Simulation summary

Q: What does WC give for K₆Na₆BiP₃ [No. 8] (remark: doubtful: the gap is so narrow that the bands may be crossed or inverted)?
A: The theoretical direct gap E_g,dir is 0.116 eV.

Q: What does AM05 give for NaPbRhH₆ [No. 216]?
A: The theoretical direct gap E_g,dir is 1.767 eV.

Q: What does HSE06+D3 give for C₄H₁₀N₄O₂ [No. 2] (at a pressure of 4 GPa)?
A: The theoretical direct gap E_g,dir is 6.463 eV.

Task: estimate the PBEsol+D3(BJ) result for tetragonal silicon(IV) sulfide [No. 122].
Answer: theoretical direct gap E_g,dir 2.582 eV

Q: What does DD-RSH-CAM give for Mg2GeO4 [I4/mmm]?
A: The theoretical direct gap E_g,dir is 6.554 eV and the optical transition energy (median) is 14.31 eV.
When Mg2GeO4 (spinel, Fd-3m) is measured, the optical gap is 5.1 eV (film, spectroscopic ellipsometry).

Task: estimate the HSE06 result for Cs₂AuBi [No. 63] (-1.5% biaxial strain parallel to (100)).
Answer: theoretical direct gap E_g,dir 1.391 eV, directional harmonic mean hole mass ⟨1/m_h*⟩⁻¹ 1.413 m_0, strain energy E_s 1.880 meV/atom and half-trace of the in-plane stress tensor (compression negative) -0.444 GPa

Task: estimate the sX-LDA result for ordered Zn₀.₅Hg₀.₅Se₀.₂₅Te₀.₇₅ [No. 8].
Answer: theoretical direct gap E_g,dir 0.198 eV

Task: estimate the GW (G0W0 from PBE) result for GaP [R-3m] (+4.5% shear strain between [11-20] and [1-100]).
Answer: theoretical direct gap E_g,dir 1.716 eV
In experiments on unstrained GaP (F-43m), the smallest direct gap is 2.9 eV (0 K).

Task: estimate the HSE06 result for Rb4HfSe4 [I-42m].
Answer: theoretical direct gap E_g,dir 3.105 eV

Q: What does DD-RSH-CAM give for C2H6Cd [P21/c]?
A: The theoretical direct gap E_g,dir is 6.599 eV.

Q: What does rMS-RPBEl give for RbSc₂TlSe₄ [No. 187] (in the unit cell of RbY₂TlSe₄)?
A: The theoretical direct gap E_g,dir is 1.977 eV.

Q: What does DD-r²SCANH give for Sr₃MoO₆ [No. 14] (at a pressure of 8 GPa)?
A: The theoretical direct gap E_g,dir is 4.680 eV.

Q: What does HSE06+D3(BJ) give for C₄₄H₃₄N₂O₆ [No. 2]?
A: The theoretical direct gap E_g,dir is 1.447 eV.

Q: What does SCAN0 give for CdIn₂S₄ (cadmium thioindate) [No. 166] (in the unit cell of CdBi₂S₄)?
A: The theoretical direct gap E_g,dir is 2.646 eV.
When unstrained CdIn2S4 (Fd-3m) is measured, the smallest direct gap is 2.47 eV (300 K, photovoltaic effect).

Q: What does B3LYP give for CaOF [No. 12] (+2.4% biaxial strain parallel to (001))?
A: The theoretical direct gap E_g,dir is 6.510 eV.

Q: What does HSE06+D3(BJ) give for C₄H₅N₂O₃P [No. 14] (at a pressure of 1 GPa)?
A: The theoretical direct gap E_g,dir is 3.866 eV.

Q: What does BEEF-vdW give for C₁₂H₁₀S₂ [No. 14]?
A: The theoretical direct gap E_g,dir is 2.213 eV.

Q: What does HSE06 give for Sc₂S₃ (discandium trisulfide) [No. 70] (-1.2% biaxial strain parallel to (001))?
A: The theoretical direct gap E_g,dir is 1.910 eV, the directional harmonic mean hole mass ⟨1/m_h*⟩⁻¹ is 0.492 m_0, the strain energy E_s is 2.525 meV/atom and the half-trace of the in-plane stress tensor (compression negative) is -1.609 GPa.
In experiments on unstrained Sc2S3 (Fddd), the band gap is 2.8 eV.

Task: estimate the HSE06+D3(BJ) result for CS2 [Cmce] (at 3 GPa).
Answer: theoretical direct gap E_g,dir 3.184 eV and directional harmonic mean hole mass ⟨1/m_h*⟩⁻¹ 0.737 m_0

Q: What does PBEsol give for Ba₂OTe [No. 129]?
A: The theoretical direct gap E_g,dir is 1.679 eV.
In experiments on Ba2OTe (P4/nmm), the optical gap is 2.93 eV (for light polarised perpendicular to c, at an unstated temperature, by optical absorption, on a thin flake of a single crystal).

Task: estimate the HSE06+D3 result for C₈H₄N₂ [No. 14] (at a pressure of 1 GPa).
Answer: theoretical direct gap E_g,dir 4.147 eV

Q: What does optB88-vdW give for C₁₄N₂H₆SeS [No. 1] (at a pressure of 1.5 GPa)?
A: The theoretical direct gap E_g,dir is 1.580 eV.

Task: estimate the GW (G0W0 from r²SCAN) result for Ba2HgAs2 [Cmc21].
Answer: theoretical direct gap E_g,dir 0.562 eV

Task: estimate the HSE06 result for ordered Mg₀.₅Hg₀.₂₅Zn₀.₂₅S [No. 160].
Answer: theoretical direct gap E_g,dir 2.168 eV

Task: estimate the r²SCAN+rVV10 result for SnO₂ (tin(IV) oxide) [No. 87].
Answer: theoretical direct gap E_g,dir 2.694 eV
Measurements on SnO2 (P42/mnm) find a band gap of 3.6 eV (bulk).

Q: What does HSE06 give for Sr₂SnO₄ (distrontium stannate) [No. 138] ((001)-plane biaxial strain: +3.6%, cell clamped out of plane)?
A: The theoretical direct gap E_g,dir is 3.978 eV.
As measured, unstrained Sr2SnO4 (Cmce) has an optical gap of 4.6 eV (roughly, at an unstated temperature, by optical absorption).

Task: estimate the HSE06 result for NaHTe [No. 11].
Answer: theoretical direct gap E_g,dir 3.009 eV, directional harmonic mean hole mass ⟨1/m_h*⟩⁻¹ 0.672 m_0, G_H 5.80 GPa, Young's modulus (Voigt–Reuss–Hill average) 15.33 GPa, Poisson's ratio from the Hill-averaged bulk and shear moduli 0.322 and polycrystalline longitudinal sound velocity 2.528 km s⁻¹

Q: What does PBEsol give for ordered In₀.₁₂₅Ga₀.₃₇₅Al₀.₅P [No. 160]?
A: The theoretical direct gap E_g,dir is 1.343 eV.

Q: What does GW (G0W0 from HSE06) give for Mg5BeNiS8 [Immm]?
A: The theoretical direct gap E_g,dir is 2.220 eV.

Q: What does HSE06 give for rhombohedral bismuth iron oxide [No. 161] (+1.8% [0001]/[11-20] shear strain)?
A: The theoretical direct gap E_g,dir is 3.574 eV, the maximum spin magnetic moment on a single atom is 4.062 μ_B, the strain energy E_s is 0.362 meV/atom and the stress in shear is 0.501 GPa.
Experimentally, unstrained BiFeO3 (perovskite, R3c) has an ordered moment of 3.7 μB (for Fe, neutron diffraction).

Task: estimate the HISS+SOC result for SrPd₄O₈ [No. 166] (remark: doubtful).
Answer: theoretical direct gap E_g,dir 1.021 eV

Task: estimate the r2SCAN result for MgCdHg2Se4 [R3m].
Answer: theoretical direct gap E_g,dir 0.227 eV